Simulation summary

crystal; symmetry; system; method; remark; result; experiment
cubic Cd2PdIn; F-43m; -; MACE-MPA-0 (machine-learned potential); -; "elastic constant C11 56.57 GPa; elastic constant C12 75.18 GPa; elastic constant C44 22.23 GPa"; -
CaFe2HfO6; R32; at 1.5 GPa; GGA-PBEsol; -; net moment 0.57 μB per atom; -
trigonal Ga2SiTe; P3m1; biaxially strained by -1% in the (0001) plane; PET-OMat-S+D3(BJ) (machine-learned potential); -; volume 25.1 Å³ per atom; -
tetragonal LaLuAl2O6; P4/mmm; 1.5 GPa; rSCAN; -; mean electron mass 0.53 electron masses; -
Ge2InSbTe5; P3m1; +1.6% uniaxial strain along [1-100], other dimensions held; r²SCAN+rVV10; -; "mean distance to the nearest neighbour 2.903 Å; shortest distance from In to its first shell of neighbours 2.897 Å; longest distance from In to its first shell of neighbours 3.158 Å"; -
orthorhombic SnGeO4; Pmn2_1; +3% uniaxial strain parallel to [100]; MACE-MPA-0+D3(BJ) (machine-learned potential); -; volume 11.1 Å³ per atom; -
SiGe7; P-43m; -0.8% biaxial strain in the (111) plane; PET-OMAD-S (machine-learned potential); -; "energy relative to the unstrained cell 1.341 meV/atom; mean in-plane stress, positive in tension -1.233 GPa"; -
orthorhombic TbNiSi; Pnma; -; GGA-PBE; -; "lattice constant a 6.906 Å; lattice constant b 4.178 Å; lattice constant c 7.135 Å"; -
rhombohedral Pb4Ge5C; R3m; -; GGA-PBEsol; -; density of states within about 0.2 eV of the Fermi level 0.253 states/eV per atom; -
rhombohedral CdCoAsCl; R3m; 1 GPa; GGA-PBEsol; -; "density 6.007 g/cm³; mean distance to the nearest neighbour 2.308 Å; mean distance from the Co site to its 3 nearest neighbours 2.204 Å"; -
hexagonal Gd2CoAl3; P6_3/mmc; -; PBE+U; -; "lattice constant a 5.569 Å; lattice constant c 8.578 Å"; -
monoclinic InGaAlAs3; Cm; -; GGA-PBEsol; -; lowest optical phonon at the zone centre (negative if imaginary) 60.50 cm⁻¹; -
MgCoO2; Cm; -; LDA; -; net moment 0.00 μB per atom; -
wurtzite MgSe; P63mc; +1.5% biaxial strain in the (11-20) plane; GGA-PBEsol; -; "energy relative to the unstrained cell 2.190 meV/atom; mean in-plane stress, positive in tension 0.990 GPa"; -
tetragonal Cd4SnS3Te2; I4mm; -; LDA; doubtful: it includes the strain energy of another functional's geometry; energy of formation -0.37 eV per atom; -
rutile-type SiO2; -; -; HSE06@PBE; -; calculated band gap 7.16 eV; optical gap = 8.75 eV (single crystal, 290 K, optical absorption threshold)
monoclinic Hf2ZrTi3N6; Cm; biaxially strained by -1% in the (001) plane; GGA-PBEsol; -; calculated band gap 0.00 eV; -
scheelite NaReO4; -; -; GGA-PBEsol; -; mean electron mass 2.95 electron masses; -
trigonal B3NPAs; P3m1; -; GGA-PBEsol; -; "elastic constant C44 119.8 GPa; Poisson's ratio (Hill average) 0.282; Vickers hardness (empirical estimate) 13.88 GPa; longitudinal speed of sound in a polycrystal 8.645 km/s; transverse speed of sound in a polycrystal 4.760 km/s; elastic Debye temperature 723.7 K"; -
rock-salt PbS; Fm-3m; 2 GPa; GGA-PBEsol; -; "lattice constant a 5.840 Å; density 7.977 g/cm³; mean distance to the nearest neighbour 2.920 Å; mean distance from the Pb site to its 6 nearest neighbours 2.920 Å"; "PbS (cubic, Fm-3m) at ambient pressure: density = 7.5 g/cm³; PbS (galena, Fm-3m) at ambient pressure: a = 5.936 Å"
CuBiF4; R-3m; at 7.5 GPa; r²SCAN; -; "lattice constant a 3.998 Å; lattice constant c 16.78 Å; density 7.474 g/cm³; mean distance to the nearest neighbour 2.208 Å; shortest distance from Cu to its first shell of neighbours 2.205 Å; longest distance from Cu to its first shell of neighbours 2.382 Å"; -
cubic Hg2Nb2O7; Fd-3m; -; GGA-PBE; -; volume 13.3 Å³ per atom; -
rutile TiO2; P4_2/mnm; -; GGA-PBE; -; volume 10.7 Å³ per atom; volume = 10.41 Å³/atom (diffraction)
tetragonal Ca2ZrTiO6; P4/mmm; -; HSE06; -; calculated smallest direct gap 3.603 eV; -
monoclinic CrFeB8; P2/m; -3% uniaxial strain parallel to [100]; GGA-PBEsol; doubtful; density of states within about 0.2 eV of the Fermi level 0.159 states/eV per atom; -
tetragonal TeSO6; I4/mmm; 7.5 GPa; PET-OMAD-S (machine-learned potential); -; volume 12.5 Å³ per atom; -
tetragonal PtH4; I4_1md; biaxially strained by -2% in the (001) plane; PET-OMAD-S (machine-learned potential); -; "energy relative to the unstrained cell 1.640 meV/atom; mean in-plane stress, positive in tension -1.664 GPa"; -
ZnCdIn4Se8; C2; +1% uniaxial strain along [001]; r²SCAN; -; "hole mass (harmonic mean over directions) 0.364 m_e; energy relative to the unstrained cell 0.361 meV/atom; uniaxial stress, positive in tension 0.459 GPa"; -
NiAs-type RhBi; -; -; GGA-PBEsol; doubtful: differences from other cells or methods may come from unequal k-meshes, smearings or other settings; lowest optical phonon at the zone centre (negative if imaginary) 92.91 cm⁻¹; -
trigonal LiAgSn2; P-3m1; lattice fixed to that of LiCuSn2; GGA-PBE; -; calculated band gap 0.00 eV; -
fcc Fe; -; -; GGA-PBE; not the ground state; net moment 0.99 μB per atom; Fe (fcc, Fm-3m): saturation moment per atom = 2.5 μB (film, metastable fcc, epitaxial, high-spin, lattice constant 3.65 A)
fcc Pd; -; -; GGA-PBEsol; -; volume 14.6 Å³ per atom; volume = 14.71 Å³/atom (diffraction)